DFT results

We ran PBE on ordered Ta₀.₂₅Nb₀.₇₅Sb in C2 (remark: doubtful: it includes the strain energy of another functional's geometry) and found that its enthalpy of formation is -0.1 eV/atom.
We ran HSE06 on a 2D sheet of GeSe (isotropic in-plane strain of +3%) and found that its electron affinity is 3.4 eV.
We ran PBEsol on PbSi₉ in C2 and found that its enthalpy of formation is 0.3 eV/atom.
We ran MACE-MPA-0 (machine-learned potential) on Ti2Au3In3 in Amm2 (at 4.5 GPa) and found that its atomic volume is 18 Å^3/atom.
We ran r2SCAN on vacancy-ordered double perovskite K₂SnBr₆ in Fm3̄m ((001) biaxial strain, ε = -1.6%) and found that its calculated minimum direct band gap is 1.482 eV.
We ran PBE on NaBiSSe in R3m (remark: without LO-TO splitting) and found that its top zone-centre optical mode is 216 cm-1.
When Pb₃STe₂ in I4/mmm ([001] axis strained uniaxially by +1.2%) is calculated with PBEsol, the atomic volume is 31 Å^3/atom.
We ran optB88-vdW on PdNiSi₂ in Pmn2₁ and found that its enthalpy of formation is -0.4 eV/atom.
When MnHg in Pm3̄m (at the lattice parameters of MnZn) is calculated with PBEsol, the net magnetic moment μ is 1.3 μ_B/atom.
We ran PBEsol on LaIr₃GeSi in P6₃/mmc and found that its enthalpy of formation is -0.8 eV/atom.
We ran PBE on PdRh₃ in Pm3̄m and found that its calculated electronic band gap is 0.0 eV.
When ZrMoN₂ in P6̄ is calculated with SevenNet-l3i5 (machine-learned potential) (remark: without LO-TO splitting), the top zone-centre optical mode is 652 cm-1.
When SbNbO₄ in P1̄ is calculated with r2SCAN+D3(BJ)-ATM, the enthalpy of formation is -2.3 eV/atom.
When Mg₂TiGeO₆ in R3 is calculated with PBEsol, the enthalpy of formation is -2.6 eV/atom.
We ran rigid-ion Morse (force field) on GeTi₃O₈ in C2 and found that its atomic volume is 23 Å^3/atom.
When InAlO3 in P63/mmc is calculated with PW91, the calculated electronic band gap is 2.4 eV.
We ran PET-OMat-S (machine-learned potential) on Zr₂TiTaSi₄ in Pmm2 (remark: without LO-TO splitting) and found that its top zone-centre optical mode is 382 cm-1.
When ordered AlSb₀.₇₅As₀.₂₅ in P3m1 is calculated with PBE+D2 (remark: doubtful: it includes the strain energy of another functional's geometry), the enthalpy of formation is -0.2 eV/atom.
When ordered In₀.₄Ga₀.₆P in R3m is calculated with PBEsol, the elastic stiffness c13 is 40.03 GPa, the elastic stiffness c33 is 155.3 GPa and the elastic stiffness c44 is 36.28 GPa.
We ran PBEsol on Ga5As4Sb in Imm2 (+0.5% biaxial strain in the (010) plane) (remark: doubtful: the gap is so narrow that the bands may be crossed or inverted) and found that its calculated minimum direct band gap is 0.021 eV.
When BaHgSe₂ in R3̄m is calculated with PBEsol (remark: without LO-TO splitting), the top zone-centre optical mode is 255 cm-1.
We ran PBE+D3(BJ) on Mo3ReS5Se3 in P3m1 (+1% uniaxial strain along [1-100]) and found that its calculated electronic band gap is 0.0 eV.
We ran PET-MAD-S 1.6 (machine-learned potential) on BaHfSi₃O₉ in P6̄c2 ((0001) biaxial strain, ε = +1.6%) and found that its atomic volume is 14 Å^3/atom. In experiments on unstrained BaHfSi3O9 (P-6c2), the volume is 14.20 Å³/atom (diffraction).
We ran PBEsol+D3(BJ) on w-AlN ([0001] axis strained uniaxially by +1%) and found that its m_h* (harmonic average over directions) is 0.647 m_e.